Crystal; Symmetry; Case; Functional; Remark; Result; lab value
wurtzite BP; P63mc; -1.6% uniaxial strain along [0001]; GGA-PBEsol; -; "lowest zone-center optical phonon frequency (negative if imaginary) 204.0 1/cm; average κ_L at 300 K 483.0 W m⁻¹ K⁻¹; lattice contribution to the thermal conductivity normal to the c axis at 300 K 506.8 W m⁻¹ K⁻¹; lattice thermal conductivity in the c direction at 300 K 435.3 W m⁻¹ K⁻¹; mean phonon thermal conductivity κ_ph at 300 K, excluding phonon-isotope scattering 529.6 W m⁻¹ K⁻¹"; "unstrained BP (F-43m): thermal conductivity = 350 W/(m K) (300 K); unstrained BP (zincblende, F-43m): thermal conductivity = 4.6 W/(cm K)"
Ta2 Ti1 W1; Fm-3m; -; PET-OMat-S (machine-learned potential); -; lowest zone-center optical phonon frequency (negative if imaginary) 114.5 1/cm; -
In3AlSb2As2; R3m; +1.2% biaxial strain in the (0001) plane; GGA-PBEsol; -; lowest zone-center optical phonon frequency (negative if imaginary) 28.36 1/cm; -
TiAuAg2; I4/mmm; -; GGA-PBEsol; -; lowest zone-center optical phonon frequency (negative if imaginary) 112.5 1/cm; -
Ga1 Ni2 Y1; P6_3/mmc; -; SevenNet-0 (machine-learned potential); -; lowest zone-center optical phonon frequency (negative if imaginary) 65.93 1/cm; -
La1 Mo1 N3; Pmc2_1; -1.6% uniaxial strain along [010]; r²SCAN; -; "lowest zone-center optical phonon frequency (negative if imaginary) -92.68 1/cm; mean clamped-ion dielectric constant 11.54; static refractive index n(0) averaged over directions 3.397"; -
AuCrO2; P63/mmc; -; GGA-PBEsol; not the ground state; lowest zone-center optical phonon frequency (negative if imaginary) 56.32 1/cm; -
quaternary Heusler MnCoNiSn; -; -; PET-OMat-S (machine-learned potential); -; lowest zone-center optical phonon frequency (negative if imaginary) 166.5 1/cm; -
YTiNO2; I212121; -; GGA-PBEsol; -; "lowest zone-center optical phonon frequency (negative if imaginary) 34.15 1/cm; mean clamped-ion dielectric constant 8.120; static refractive index n(0) averaged over directions 2.850"; -
Te; P3_121; -1% uniaxial strain along [0001]; GGA-PBEsol; doubtful: it relaxed to a cell whose proportions differ from the given one's by over 8%; lowest zone-center optical phonon frequency (negative if imaginary) 82.37 1/cm; -
Ag1 Ga1 Hg2 Te4; I-42m; -2.4% biaxial strain in the (001) plane; BEEF-vdW; -; lowest zone-center optical phonon frequency (negative if imaginary) 14.98 1/cm; -
As1 B1 Ca3 O3; P6_3/mmc; -; GGA-PBEsol; -; "lowest zone-center optical phonon frequency (negative if imaginary) 79.55 1/cm; mean clamped-ion dielectric constant 5.303; static refractive index n(0) averaged over directions 2.303; refractive index difference n_e − n_o -0.141"; -
In3AlP3Sb; R3m; -; GGA-PBEsol; -; lowest zone-center optical phonon frequency (negative if imaginary) 53.05 1/cm; -
CrGeN2; P63/mmc; -; HSE06; -; lowest zone-center optical phonon frequency (negative if imaginary) -525.0 1/cm; -
ordered PtS0.5Se0.5; P-4m2; -1% uniaxial strain along [110]; PET-OMAD-S (machine-learned potential); -; lowest zone-center optical phonon frequency (negative if imaginary) 96.08 1/cm; -
Al1 Ga1 N5 Y3; R3m; on the lattice of In3GaAlN5; r²SCAN; -; lowest zone-center optical phonon frequency (negative if imaginary) -56.28 1/cm; -
I6 Sn1 Sr2; C2/m; +3% biaxial strain in the (001) plane; LDA; -; lowest zone-center optical phonon frequency (negative if imaginary) 11.01 1/cm; -
V2MoCr; Fm-3m; +1.5% uniaxial strain along [110], other dimensions held; HISS; -; lowest zone-center optical phonon frequency (negative if imaginary) 226.2 1/cm; -
Pt2 Si1 Ti3; P4/mmm; -; HSEsol; -; lowest zone-center optical phonon frequency (negative if imaginary) 66.65 1/cm; -
Ba3B2Ti3O12; P-62m; -; r²SCAN; doubtful: two programs disagree under PBEsol; lowest zone-center optical phonon frequency (negative if imaginary) -154.9 1/cm; -
Pt1 S2 Sn1 Te2; P2/m; -; HSE06+D3(BJ); -; lowest zone-center optical phonon frequency (negative if imaginary) 83.65 1/cm; -
LiTiCu4; F-43m; on the lattice of LiZrCu4; PET-OMAD-S (machine-learned potential); -; lowest zone-center optical phonon frequency (negative if imaginary) 84.10 1/cm; -
Au1 Li1 Nb1; Cmme; at 12 GPa; HSE06; -; lowest zone-center optical phonon frequency (negative if imaginary) 55.94 1/cm; -
Pd1 Pt1 Zn1 Zr1; Imm2; -; r²SCAN; -; lowest zone-center optical phonon frequency (negative if imaginary) 85.60 1/cm; -
HfGe2; P6222; -; HSE06; -; lowest zone-center optical phonon frequency (negative if imaginary) 85.22 1/cm; -
Mg1 O2 Sn1; I4mm; +1% biaxial strain in the (100) plane; r2SCAN+D3(BJ); -; lowest zone-center optical phonon frequency (negative if imaginary) 218.9 1/cm; -
Sc2Ru2Al; Immm; +1.6% biaxial strain in the (001) plane; HSE06; -; lowest zone-center optical phonon frequency (negative if imaginary) 109.2 1/cm; -
Sm2 Y1 Zn1; P4mm; -; PET-OMat-S (machine-learned potential); -; lowest zone-center optical phonon frequency (negative if imaginary) 72.73 1/cm; -
Bi1 Mg4 N6 Sb1; Cm; -; r²SCAN; -; "lowest zone-center optical phonon frequency (negative if imaginary) 115.8 1/cm; mean clamped-ion dielectric constant 5.764; static refractive index n(0) averaged over directions 2.401"; -
MgC2; C2/m; -; PET-MAD-S 1.6+D3(BJ) (machine-learned potential); -; lowest zone-center optical phonon frequency (negative if imaginary) 165.8 1/cm; -
Ba1 Co2 Sb2; I4/mmm; -; r²SCAN; -; lowest zone-center optical phonon frequency (negative if imaginary) 64.05 1/cm; -
As1 B2 In3 Sb4; R3m; -; PET-MAD-S 1.6 (machine-learned potential); -; lowest zone-center optical phonon frequency (negative if imaginary) 26.15 1/cm; -